When Cu3LuP2 in #164 is calculated with DFT (r2SCAN), the volume is 14.4 Å³/atom.
We ran PET-OMat-S (machine-learned potential) on Ga2In5AsSb6 in #160 and found that its volume is 33.7 Å³/atom.
When Cr2Ca3O7 in #139 is calculated with DFT (r2SCAN) (remark: not the ground state), the volume is 11.2 Å³/atom.
When Sn9Si7 in #156 (biaxial ε∥ = -1.5%, (0001) plane) is calculated with DFT-PBEsol, the volume is 27.1 Å³/atom.
When CdPbO2 in Pmm2 (at 8 GPa) is calculated with rVV10, the volume is 15.0 Å³/atom.
We ran vdW-DF3-opt2 on Ti2Ca2O5 in #123 and found that its volume is 12.1 Å³/atom.
When Ni2PdPtFe6 in #99 is calculated with DFT-PBEsol, the volume is 12.0 Å³/atom.
We ran hybrid DFT (HSE06) on Ag10TiHf in #139 ([001] axis strained uniaxially by +1%) and found that its volume is 18.0 Å³/atom.
When Al5Pt2Ti in #139 is calculated with DFT-PBEsol, the volume is 15.0 Å³/atom.
When PbHg4SeTe4 in Imm2 is calculated with DFT-PBEsol, the volume is 35.4 Å³/atom.
When Ru2CeSi2 in #139 is calculated with MACE-MPA-0 (machine-learned potential), the volume is 17.2 Å³/atom. Measurements on it find a volume of 17.15 Å³/atom (diffraction).
We ran MACE-MPA-0 (machine-learned potential) on Bi2ZnBa2 in #72 ([010] axis strained uniaxially by -2.4%) and found that its volume is 38.1 Å³/atom. Experimentally, unstrained Bi2ZnBa2 (Ibam) has a volume of 36.96 Å³/atom (200 K, diffraction).
When NiZrSi3 in #10 is calculated with DFT (r2SCAN), the volume is 14.9 Å³/atom.
We ran SG4 on Ta3Co5 in Cmmm (at 4 GPa) and found that its volume is 12.6 Å³/atom.
When Ba2Cu6In in P-3m1 is calculated with DFT (r2SCAN), the volume is 20.4 Å³/atom.
When tellurium in #221 (pressurized to 6 GPa) is calculated with hybrid DFT (HSE06), the volume is 29.0 Å³/atom. Experimentally, Te (P3121) at ambient pressure has a volume of 33.99 Å³/atom (diffraction).